Computed values

crystal, space group, system, theory, remark, ω_max(Γ) [cm⁻¹], measured
VPt2Si3, Pmc21, -, PET-OMAD-S (machine-learned potential), without LO-TO splitting, 420, -
SnCSi, #8, -, PET-MAD-S 1.6 (machine-learned potential), without LO-TO splitting, 903, -
1T-TiS2, -, "(0001) biaxial strain, ε = -1%", LDA, without LO-TO splitting, 397, -
In3P2Sb, I-4m2, -, SevenNet-l3i5 (machine-learned potential), without LO-TO splitting, 318, "In3P2Sb (alloy, F-43m): highest zone-centre phonon = 295 cm⁻¹ (film, room-temperature Raman scattering)"
PtS2, #164, "(0001) biaxial strain, ε = +2%", rVV10, without LO-TO splitting, 309, "PtS2 (P-3m1): highest zone-centre phonon = 343 cm⁻¹ (film, Raman)"
fluorite CdF2, Fm-3m, -2.4% biaxial strain in the (001) plane, PBEsol, without LO-TO splitting, 334, "unstrained CdF2 (Fm-3m): highest zone-centre phonon = 315 cm⁻¹ (300 K, Raman scattering)"
Zr3Ti2O10, C2/m, -, MACE-MPA-0 (machine-learned potential), without LO-TO splitting, 699, -
ordered W0.5Mo0.5S2, -, "two-dimensional (2D) nanosheet, +6% in-plane uniaxial strain perpendicular to the shortest lattice vector, other dimensions fixed", GFN1-xTB (tight binding), without LO-TO splitting, 414, -
cubic PbCsBr3, #221, -, PBEsol, without LO-TO splitting, 103, -
AsI3, R-3, at 4 GPa, LDA, without LO-TO splitting, 217, AsI3 (R-3) at ambient pressure: highest zone-centre phonon = 216 cm⁻¹ (solid-state vibrational spectra)
TiNbSr2O6, #123, -, MACE-MPA-0 (machine-learned potential), without LO-TO splitting, 643, -
ScTeCl, -, "two-dimensional (2D) nanosheet, +2% in-plane biaxial strain", PET-MAD-S 1.6 (machine-learned potential), without LO-TO splitting, 290, -